First-principles data

[DFT (LDA)] Ta₂MoSi₂ (P4/mbm), Ge dopant on a Si site (Ge_{Si}), sublattice concentration 1/12: electronic DOS in a window of about ±0.4 eV centered on the Fermi energy = 0.596 states/eV per atom
[DFT (LDA)] Sc₂IrInO₈ (Cmmm), neutral O vacancy (V_{O}) (next to 1 Ir), supercell of 24 atoms: electronic DOS in a window of about ±0.4 eV centered on the Fermi energy = 0.468 states/eV per atom
[DFT (r2SCAN)] Ta4W5Mo (P4/mmm), Zr substituting for Ta (site 1 of 2), 1 in 16: substitutional energy = 0.98 eV
[DFT-PBEsol] BaMnFeP₂, (100)-oriented film, with a thickness of about 8 Å: electronic DOS in a window of about ±0.2 eV centered on the Fermi energy = 0.725 states/eV per atom, spin polarisation near the Fermi level = -47.65 %, max. atomic spin moment m_s = 2.585 μ_B
[DFT (LDA)] AgAlO2 (P63/mmc): calculated widest band gap in the vicinity of the Fermi level = 1.497 eV, calculated electronic gap between occupied and empty levels = 1.497 eV; vs observed: AgAlO2 (Pna21): band gap 2.83 eV
[DFT (r2SCAN)] Zr₂CoPt (Pmc2₁): cell volume per atom = 17.7 A^3/atom
[rev-vdW-DF2] cinnabar-type mercury selenide (P3₂21), Ir dopant on a Hg site (Ir_{Hg}), sublattice concentration 1/12: lattice constant a = 4.146 Å, lattice parameter c = 9.994 Å, avg. dopant–NN distance (2 neighbors) = 2.521 Å, relative change in volume per atom = -4.755 %
[DFT (LDA)] HfTa2NbC4 (Pmm2), neutral Ta vacancy (site 1 of 2), 32-atom cell (remark: doubtful): electronic DOS in a window of about ±0.4 eV centered on the Fermi energy = 0.273 states/eV per atom